Experimentally, unstrained CoPt (P4/mmm) has a net moment of 1.2 μB/atom. Calculations on L10 CoPt (P4/mmm) (+0.5% uniaxial strain along [001]) with DFT (r2SCAN) yield a net magnetic moment of 1.2 μB/atom.
With MACE-MPA-0 (machine-learned potential), we obtain for NbTi2Si2C5 (P3m1) a lowest optical phonon at the zone centre (negative if imaginary) of 68.45 cm⁻¹.
With DFT-PBEsol, we obtain for Hg3Sn2Se2Te3 (C2/m) a formation energy of -0.2 eV/atom.
Calculations on C7H6Bi2 (P21) with GW (G₀W₀@PBEsol) yield a calculated band gap of 2.4 eV.
Calculations on Pb3Sn2SSe4 (R3m) (-4.5% biaxial strain in the (0001) plane) with GAM yield an energy relative to the unstrained cell of 19.49 meV/atom and a mean in-plane stress, positive in tension of -2.179 GPa.
Calculations on Cu7Ag (Fm-3m) with GFN1-xTB (tight binding) yield a lowest optical phonon at the zone centre (negative if imaginary) of 66.88 cm⁻¹.
With MS1, we obtain for HfZr2VS8 (C222) a net magnetic moment of 0.1 μB/atom.
Calculations on Mn5Co (Pmmm) with DFT (r2SCAN) (remark: doubtful: it includes the strain energy of another functional's geometry) yield a formation energy of 0.5 eV/atom.